rhombohedral Ti₂CN [R3̄m], Va_Ti× center, 28-atom supercell by DFT-PBE -> density of states within about 0.4 eV of the Fermi level 0.221 states/eV per atom
P (phosphorus), Ge_P center in a sheet, site fraction 1/32 by DFT (r2SCAN) -> lattice constant a 3.290 Å, height between the outermost atoms 1.310 Å, mean distance from the doped site to its 3 nearest neighbours 2.321 Å, change in area per atom 1.380 %
hexagonal MoP (molybdenum phosphide) [P6₃/mmc], (101̄0) surface plane, 11.1-Å-thick slab by DFT (LDA) -> density of states within about 0.2 eV of the Fermi level 0.538 states/eV per atom
trigonal Ga₂AlAs₂Sb [P3m1], Te_As center (next to 3 Al and 1 Ga), site fraction 1/8 by DFT-PBEsol -> calculated gap between filled and empty levels 0.000 eV
alpha-platinum dioxide [P3̄m1], Br_O center, site fraction 1/18 by DFT (LDA) (remark: doubtful) -> net spin moment of the cell 0.407 μB, largest spin moment on one atom 0.067 μB
orthorhombic B₃Sb₂As(100) surface [Imm2], 7.2-Å-thick slab by SCAN (remark: doubtful: it includes the strain energy of another functional's geometry) -> surface energy 1.31 J/m²
monoclinic ordered CdS₀.₅Se₀.₂₅Te₀.₂₅ [Pm], Te_Cd× center (next to 1 S, 1 Se and 2 Te), supercell size: 32 atoms, reference: pure elements by DFT-PBEsol (remark: doubtful) -> formation energy 2.60 eV
tetragonal MoFeGa(100) surface [I4mm], 5.7-Å-thick slab by DFT-PBEsol (remark: doubtful) -> density of states within about 0.2 eV of the Fermi level 1.205 states/eV per atom
cubic Zn (zinc) [Fm3̄m], (001) surface plane, 7.7-Å-thick slab by DFT-PBEsol -> mean distance to the nearest neighbour 2.703 Å, distance between the film's outermost nuclei 5.823 Å, shortest distance between two atoms 2.703 Å
tetragonal ScGe₂NbO₈ [I4̄], Va_Ge× center (site 1 of 2), 24-atom supercell by DFT-PBEsol -> net spin moment of the cell 3.999 μB, largest spin moment on one atom 0.561 μB
orthorhombic ordered Hf₀.₂₅Zr₀.₅Ti₀.₂₅N [Cmmm], C_N center (next to 2 Hf, 2 Ti and 2 Zr), 25% C doping by DFT (r2SCAN) -> density of states within about 0.4 eV of the Fermi level 0.312 states/eV per atom
rock salt lead sulfide(001) surface, 17.7-Å-thick slab by TPSS -> calculated smallest direct gap 1.007 eV; vs measured: bulk PbS (rocksalt, Fm-3m): smallest direct gap 0.41 eV (300 K, direct)
rhombohedral CrSiTe₃ (chromium silicon telluride) [R3̄] by DFT (LDA) -> largest spin moment on one atom 2.824 μB; vs measured: ordered moment 2.86 μB (layered rhombohedral, single crystal, for Cr, 2 K, dc magnetization)
δ′-dititanium nitride(001) surface, 13.2-Å-thick slab by DFT-PBEsol -> density of states within about 0.2 eV of the Fermi level 0.583 states/eV per atom
wurtzite magnesium oxide, N_O center, 4.17% N doping by DFT (r2SCAN) -> lattice constant a 3.309 Å, lattice constant c 4.993 Å, mean distance from the doped site to its 4 nearest neighbours 2.052 Å, change in volume per atom 0.415 %
rhombohedral InGaZnO₄ (IGZO) [R3m], (112̄0) surface plane, 8.3-Å-thick slab by AM05 -> ionization energy 5.96 eV
monoclinic ordered W₀.₄Mo₀.₆S₀.₆Se₁.₄ [Cm] by GFN1-xTB (tight binding) (remark: doubtful: it relaxed to a cell whose proportions differ from the given one's by over 8%) -> calculated widest gap near the Fermi level 1.253 eV, calculated gap between filled and empty levels 1.253 eV
tetragonal hafnium oxide(100) surface, 5.4-Å-thick slab by DFT-PBEsol (remark: doubtful: it includes the strain energy of another functional's geometry) -> surface energy 1.96 J/m²
LaB6 [Pm-3m], neutral La interstitial, 28-atom cell, La-rich by RPBE (remark: doubtful: it includes the strain energy of another functional's geometry) -> formation energy 11.41 eV
orthorhombic Li₃Bi (lithium bismuthide) [Immm] by DFT-PBEsol -> lattice constant a 4.701 Å, lattice constant b 4.702 Å, lattice constant c 6.637 Å, density 5.201 g/cm³, mean distance to the nearest neighbour 2.877 Å, mean distance from Bi to its 8 nearest neighbours 2.877 Å; vs measured: Li3Bi (Fm-3m): density 5.03 g/cm³ (X-ray density)
orthorhombic ThGa [Pnma], Va_Th× center (site 2 of 2), 32-atom host supercell, Ga-rich regime by PET-MAD-S 1.6 (machine-learned potential) -> formation energy 1.73 eV
orthorhombic MoB₄ (molybdenum tetraboride) [Immm], (110) surface plane, 5.1-Å-thick slab by DFT-PBEsol -> work function 5.03 eV
L12 TiZn3 [Pm-3m], (111) surface, 8.9 Å film by LDA (VWN) -> density of states within about 0.2 eV of the Fermi level 0.821 states/eV per atom
hexagonal W₄Mo₃N₇ [P6̄m2], Nb_Mo center (site 2 of 2), 16.7% Nb doping by DFT (r2SCAN) -> density of states within about 0.4 eV of the Fermi level 0.506 states/eV per atom
α-tungsten diphosphide(110) surface, 5.8-Å-thick slab by DFT-PBE (remark: doubtful: it includes the strain energy of another functional's geometry) -> surface energy 1.32 J/m²
monoclinic ordered HfTa₀.₅Nb₀.₅C₂ [C2/m], Va_Hf× center (site 1 of 3), 32-atom supercell by DFT (r2SCAN) -> mean outward shift of the defect site's first shell of neighbours 0.065 Å, largest shift of a host atom 0.085 Å
Li2HfVO4 [P4/mmm], Ag substituting for Li, 25% Ag by DFT-PBEsol -> density of states within about 0.4 eV of the Fermi level 0.254 states/eV per atom, spin polarisation near the Fermi level 55.28 %, net spin moment of the cell 4.357 μB, largest spin moment on one atom 1.929 μB
beta-TaNO(001) surface [P2₁/c], 7.7-Å-thick slab by PBE0@PBE -> calculated smallest direct gap 3.977 eV; vs measured: bulk TaNO (P21/c): smallest direct gap 2.67 eV (powder, optical)
TiSiN2O [Cm] by DFT-PBE (remark: doubtful: it includes the strain energy of another functional's geometry) -> formation energy -1.70 eV per atom
AgAlTe2 [I-42d] by DFT (r2SCAN) -> volume 30.7 Å³ per atom; vs measured: volume 29.31 Å³/atom (diffraction)
trigonal ZrTiVN₃ [P3m1] by DFT-PBEsol -> lattice constant a 3.040 Å, lattice constant c 7.375 Å
monoclinic Hf₂Ta₃(110) surface [C2/m], 8.8-Å-thick slab by MS2 (remark: doubtful: it includes the strain energy of another functional's geometry) -> surface energy 2.63 J/m²